Calculations on Ba₂FeNbO₆ [No. 123] (+0.75% (001) biaxial strain) with MACE-MPA-0 (machine-learned potential) yield a volume of 14.1 Å³ per atom.
With BLYP, we obtain for a 2D sheet of WAsBr (under an in-plane biaxial strain of +2%) an energy relative to the unstrained cell of 7.224 meV/atom and a mean in-plane stress, positive in tension of 1.710 N/m.
With PBE+D4, we obtain for InAlO₃ [No. 146] (remark: doubtful) a hole mass (harmonic mean over directions) of 3.176 m_e.
With LDA, we obtain for SnPb3S4 [Cmmm] (remark: without LO-TO splitting) a highest zone-center phonon of 248 cm⁻¹.
Calculations on CsCl-type AlNi (+3% (111) biaxial strain) with PBE (remark: without LO-TO splitting) yield a highest zone-center phonon of 303 cm⁻¹.
With r2SCAN, we obtain for CdZrCSe [P3m1] (+1% uniaxial strain along [0001]) an energy relative to the unstrained cell of 0.412 meV/atom and a uniaxial stress, positive in tension of 0.561 GPa.
With PBE0@PBE, we obtain for ZrPtS4 [C2/m] (-1.6% uniaxial strain along [001]) a computed smallest direct gap of 2.148 eV.
Calculations on NbSiCSn [No. 156] with PBE yield a formation energy of 0.75 eV per atom.
Calculations on ZrNiSi₂ [No. 31] (+0.8% (001) biaxial strain) with PBE yield a density of states within about 0.2 eV of the Fermi level of 0.287 states/eV per atom, an energy relative to the unstrained cell of 1.520 meV/atom and a mean in-plane stress, positive in tension of 2.177 GPa.
With PET-MAD-S 1.6 (machine-learned potential), we obtain for Cs₂AuAsCl₆ [No. 123] a lowest optical phonon at the zone centre (negative if imaginary) of -116.2 cm⁻¹.
With GFN1-xTB (tight binding), we obtain for CuPt-ordered GaP₀.₅As₀.₅ [No. 160] (in the unit cell of Al₂PAs) a bulk modulus of 92 GPa.
Calculations on SnSi3O8 [C2/m] (-1% uniaxial strain along [010]) with HSE06@PBE yield a computed smallest direct gap of 5.154 eV.
Calculations on Pd₂Ni₃ [No. 166] with SCAN yield a density of states within about 0.2 eV of the Fermi level of 0.833 states/eV per atom, a spin polarisation near the Fermi level of -65.71 % and a largest spin moment on one atom of 1.140 μB.
Calculations on Zn₂HfPbO₆ [No. 146] with TPSS yield a computed smallest direct gap of 1.540 eV.
Calculations on beta-quartz SiO₂ with r2SCAN yield an electron effective mass of 0.52 electron masses. In the lab, SiO2 (amorphous) shows an electron mass of 0.5 m_e (film, tunnelling effective mass, thermally grown thin oxide, Fowler-Nordheim tunnelling).
Calculations on CoNiSe₂ [No. 164] (+2% (0001) biaxial strain, out-of-plane dimension fixed) with PBEsol yield a mean distance to the nearest neighbour of 2.462 Å, a shortest distance from Co to its first shell of neighbours of 2.444 Å and a longest distance from Co to its first shell of neighbours of 2.542 Å.
Calculations on Cd₂PI [No. 160] (-0.75% (0001) biaxial strain) with PBEsol yield a lowest optical phonon at the zone centre (negative if imaginary) of 33.49 cm⁻¹.
Calculations on BaSrNbO₄ [No. 107] with PBE yield a formation energy of -2.77 eV per atom.
With r2SCAN, we obtain for Mg₂AsH [No. 123] a bulk modulus of 65 GPa.
With B3LYP, we obtain for ordered In₀.₂₅Ga₀.₇₅Sb₀.₂₅As₀.₇₅ [No. 25] (remark: doubtful: the run may have ended in a false, metastable or unconverged electronic or spin state) a computed band gap of 0.00 eV.
Calculations on HfGeSi₂O₈ [No. 10] with PBE yield a volume of 9.6 Å³ per atom.
With PBEsol, we obtain for willemite-II Si₃N₄ a mean electronic relative permittivity of 4.762, a long-wavelength refractive index (mean over directions) of 2.182 and a birefringence (extraordinary less ordinary index) of 0.000. As measured, Si3N4 (amorphous) has an electronic permittivity of 3.8 and a refractive index of 2 (at 1060 nm, 298 K).
Calculations on Al₃PAs₂ [No. 156] with PET-OMAD-S (machine-learned potential) yield an elastic constant C44 of 32.71 GPa.
Calculations on Hf4TiCN4 [R3m] (-4.5% biaxial strain in the (0001) plane) with PBEsol yield a volume of 10.5 Å³ per atom.
With GW (G0W0@PBE), we obtain for AlF3 [Pm-3m] (-1% biaxial strain in the (001) plane) a computed smallest direct gap of 13.48 eV. As measured, unstrained AlF3 (R-3c) has a band gap of 11.0 eV (approximate value).
With PET-OMAD-S+D3(BJ) (machine-learned potential), we obtain for α-quartz-type CO₂ (pressure: 9 GPa) a volume of 6.8 Å³ per atom. Measurements on CO2 (Pa-3) at ambient pressure find a volume of 14.82 Å³/atom (150 K, diffraction).
With PBEsol, we obtain for In₃Li₅O₄ [No. 12] a volume of 13.3 Å³ per atom.
Calculations on ErFe3B4O12 [R32] with PBE+U yield a formation energy of -2.59 eV per atom.
With PBEsol, we obtain for ZrHfGeN [No. 160] a volume of 15.3 Å³ per atom.
Calculations on ordered Mg₂Ge₀.₅Si₀.₅O₄ [No. 12] (in the unit cell of Mg₄SnSiO₈) with r2SCAN yield an electron effective mass of 0.35 electron masses.
Calculations on Fe₂Co₂N [No. 123] (-3.6% (001) biaxial strain, out-of-plane dimension fixed) with PBE yield a density of states within about 0.2 eV of the Fermi level of 0.991 states/eV per atom, a spin polarisation near the Fermi level of -24.19 %, a largest spin moment on one atom of 2.065 μB, an energy relative to the unstrained cell of 45.82 meV/atom and a mean in-plane stress, positive in tension of -20.49 GPa.
With MACE-MPA-0 (machine-learned potential), we obtain for lithium niobate-type MgTiO₃ (remark: without LO-TO splitting) a highest zone-center phonon of 787 cm⁻¹. Experimentally, MgTiO3 (R-3) has a highest zone-centre phonon of 714 cm⁻¹ (powder, 293 K, Raman spectroscopy).